Simulation summary

tetragonal B1 Li1 Se2 [I-42d, No. 122] was studied in G0W0+BSE, where its optical reflectivity at a wavelength of 589 nm equals 19.12 % and its index of refraction at 589 nm equals 2.554.

Within SCAN+rVV10, tetragonal Mo1 Nb3 W4 [I4/mmm, No. 139] (I4/mmm order with 42% unlike pairs) is found to have a density of states N(E) averaged over approximately EF ± 0.4 eV of 0.503 states/eV per atom.

orthorhombic Ge4 Hf1 Ti4 Zr3 [Amm2, No. 38] (-3.6% biaxial strain in the (010) plane) was studied in r2SCAN, where its density of states N(E) averaged over approximately EF ± 0.4 eV equals 0.854 states/eV per atom, its strain energy per atom equals 46.15 meV per atom and its avg. in-plane stress (+ = tension) equals -12.63 GPa.

Within r2SCAN, tetragonal Ag1 Hf4 In3 [I4/mmm, No. 139] is found to have an atomic volume of 20.7 Å^3/atom.

orthorhombic Co5 Mo1 Ta6 [Immm, No. 71] was studied in mBEEF (remark: not the ground state; doubtful: it includes the strain energy of another functional's geometry), where its E_f equals -0.25 eV atom⁻¹.

Within rev-vdW-DF2, trigonal S1 Se1 Te2 W2 [P3m1, No. 156] is found to have a GH of 35.73 GPa, an E_VRH of 85.53 GPa, a second-order elastic constant C11 of 171.6 GPa, a second-order elastic constant C12 of 31.85 GPa and a second-order elastic constant C13 of 11.28 GPa.

Within MACE-MPA-0 (machine-learned potential), rhombohedral C4 Nb2 Ta1 W1 [R-3m, No. 166] (R-3m order with 20% unlike pairs) is found to have an atomic volume of 11.1 Å^3/atom.

orthorhombic digallium triselenide [Pnma, No. 62] was studied in rev-vdW-DF2, where its strong-absorption onset (α = 10 μm⁻¹) equals 2.159 eV, its optical reflectivity at a wavelength of 589 nm equals 31.79 %, its index of refraction at 589 nm equals 3.529, its k (589 nm) equals 0.428, its index of refraction at 193 nm equals 1.942 and its k (193 nm) equals 2.155. When Ga2Se3 (F-43m) is measured, the refractive index is 2.7 (Wemple-DiDomenico fit to the index from reflectance below the gap).

tetragonal lanthanum fluoride sulfide [P4/nmm, No. 129] (+1% biaxial strain in the (001) plane, other dimensions held) was studied in PBEsol, where its lowest zone-center optical phonon frequency (negative if imaginary) equals 87.01 cm^-1, its average high-frequency dielectric constant equals 5.759 and its zero-frequency electronic refractive index (directional average) equals 2.400. Measurements on unstrained LaSF (P4/nmm) find a refractive index of 2.06 (at 589 nm, middle principal value).

triclinic Pd3 Pt1 Se6 Te2 [P1, No. 1] was studied in r2SCAN, where its E_f equals -0.35 eV atom⁻¹.

rhombohedral Ag1 Au3 Ga4 O8 [R-3m, No. 166] was studied in r2SCAN, where its E_f equals -1.37 eV atom⁻¹.

Within rev-vdW-DF2, monoclinic S2 Se2 Si1 Sn1 [C2/m, No. 12] is found to have a density of states N(E) averaged over approximately EF ± 0.2 eV of 0.114 states/eV per atom.

Within r²SCAN+rVV10, YGaI2Cl2 [P-1] (+1% biaxial strain in the (001) plane) (remark: doubtful) is found to have a directional harmonic mean hole mass ⟨1/mh*⟩⁻¹ of 0.804 m_0.

Within r²SCAN+D3(BJ), C3ClN [P21/m] (at 3 GPa) is found to have a directional harmonic mean hole mass ⟨1/mh*⟩⁻¹ of 1.073 m_0.

Within vdW-DF3-opt2, rhombohedral Cl1 I1 P2 Sr4 [R-3m, No. 166] is found to have a calculated minimum direct band gap of 1.606 eV.

Within r2SCAN, trigonal Br6 Sb1 Sn1 Tl1 [P312, No. 149] (-1.2% biaxial strain in the (0001) plane) is found to have an atomic volume of 38.0 Å^3/atom.

Within r2SCAN, trigonal Cd3 Mg1 S3 Te1 [P3m1, No. 156] (at 4 GPa) is found to have an atomic volume of 25.3 Å^3/atom.

Within r²SCAN+rVV10, rhombohedral magnesium metagermanate [R32, No. 155] is found to have an atomic volume of 9.5 Å^3/atom. Measurements on MgGeO3 (C2/c) find a volume of 10.88 Å³/atom (293 K, diffraction).

high-temperature hexagonal barium monoaluminate (+2.4% biaxial strain in the (0001) plane) was studied in HSE06+BSE, where its real part of the complex refractive index at 589 nm with excitonic effects equals 1.786. Measurements on unstrained BaAl2O4 (P63) find a refractive index of 1.683 (at 589 nm).

Within LDA, IrGe [Pnma] (at 12 GPa) is found to have a density of states N(E) averaged over approximately EF ± 0.2 eV of 0.501 states/eV per atom.

Within PET-OMAD-S (machine-learned potential), trigonal As4 B3 Ga3 Sb2 [P3m1, No. 156] is found to have a lowest zone-center optical phonon frequency (negative if imaginary) of 40.45 cm^-1.

Al2STe2 [Imm2] was studied in optB88-vdW, where its CBM effective mass equals 0.42 m_0.

TaFeRh6 [P4/mmm] was studied in SevenNet-l3i5 (machine-learned potential), where its second-order elastic constant C44 equals 100.6 GPa, its polycrystalline Poisson's ratio ν (Hill average) equals 0.345, its isotropic aggregate VP equals 5.233 km s⁻¹, its aggregate shear-wave velocity VS equals 2.547 km s⁻¹ and its θD from elastic constants equals 350.1 K.

trigonal Co3 Cu5 Pt4 [P3m1, No. 156] (-0.75% uniaxial strain along [11-20]) was studied in HISS, where its density of states N(E) averaged over approximately EF ± 0.4 eV equals 0.310 states/eV per atom, its spin polarisation of the electronic states near the Fermi level equals 1.73 % and its largest atomic spin magnetic moment equals 1.955 μ_B.

CoPtNiSi3 [Pmm2] (+0.5% biaxial strain in the (100) plane) was studied in PET-OMat-S (machine-learned potential) (remark: doubtful: it relaxed to a cell whose proportions differ from the given one's by over 8%), where its atomic volume equals 13.8 Å^3/atom.

Within MACE-MPA-0 (machine-learned potential), trigonal Ga2 In5 N8 Sb1 [P3m1, No. 156] is found to have an atomic volume of 15.5 Å^3/atom.

cubic Ba1 Hf1 Na1 Nb1 O6 [F-43m, No. 216] was studied in r2SCAN, where its atomic volume equals 13.4 Å^3/atom.

tetragonal Cr7 Fe1 Mo4 Ta2 V2 [I-42m, No. 121] was studied in SevenNet-l3i5 (machine-learned potential), where its second-order elastic constant C44 equals 56.67 GPa, its polycrystalline Poisson's ratio ν (Hill average) equals 0.406, its isotropic aggregate VP equals 5.794 km s⁻¹, its aggregate shear-wave velocity VS equals 2.300 km s⁻¹ and its θD from elastic constants equals 324.2 K.

Within r2SCAN, NaAu3HfTe4 [P-43m] (+1.2% biaxial strain in the (001) plane) is found to have a directional harmonic mean hole mass ⟨1/mh*⟩⁻¹ of 0.333 m_0, a strain energy per atom of 1.315 meV per atom and an avg. in-plane stress (+ = tension) of 0.565 GPa.

Within r2SCAN, rhombohedral Be1 Cd6 S7 [R3, No. 146] is found to have a ρ of 4.593 g/cm³, a mean NN distance of 2.394 angstrom, a unit-cell edge length a of 10.70 angstrom, a c-axis length of 9.938 angstrom and an average distance from the S site to the atoms in its nearest-neighbour shell of 2.437 angstrom.

Within MS0, NdOI [P4/nmm] (on the lattice of NdOAt) is found to have a net magnetic moment μ of 1.00 μB/atom.

tetragonal Al2 Nb3 [P4/mbm, No. 127] (at 10 GPa) was studied in r2SCAN, where its optical reflectivity at a wavelength of 589 nm equals 50.76 %, its index of refraction at 589 nm equals 3.679, its k (589 nm) equals 2.827, its index of refraction at 193 nm equals 1.356 and its k (193 nm) equals 1.927.